First-principles data

VAg3 (Pm-3m) / r2SCAN+rVV10 / atomic volume 17.0 Å3/atom
HfPS (P4/nmm) / r2SCAN / atomic volume 16.6 Å3/atom
Ti2MoS5Se (P3m1) / GFN1-xTB (tight binding) (remark: doubtful: it relaxed to a cell whose proportions differ from the given one's by over 8%) / atomic volume 18.0 Å3/atom
Au5Al (P4/mmm) / MS1 / atomic volume 16.6 Å3/atom
hcp Cd (P63/mmc), -1.5% uniaxial strain along [11-20] / MACE-MPA-0 (machine-learned potential) / atomic volume 23.0 Å3/atom; vs experiment: unstrained Cd (P63/mmc): volume 21.59 Å³/atom (diffraction)
In2AlNAs2 (I-4m2) / r2SCAN+rVV10 / atomic volume 21.6 Å3/atom
Mn2CoSn (F-43m), +2% biaxial strain in the (111) plane / MACE-MPA-0 (machine-learned potential) / atomic volume 14.3 Å3/atom
SnGe3 (R-3m), uniaxial [11-20] strain of +3% / HSE06 / atomic volume 26.3 Å3/atom
Cs2BiF6 (P-3m1) / LDA / atomic volume 18.4 Å3/atom
Ir4Tl4AlB (C2/m) / BEEF-vdW / atomic volume 18.7 Å3/atom
Zr2Mo2C3Si (Imm2) / r2SCAN / atomic volume 13.2 Å3/atom
Lu4Cu4O4SSe3 (P4mm) / r2SCAN / atomic volume 15.5 Å3/atom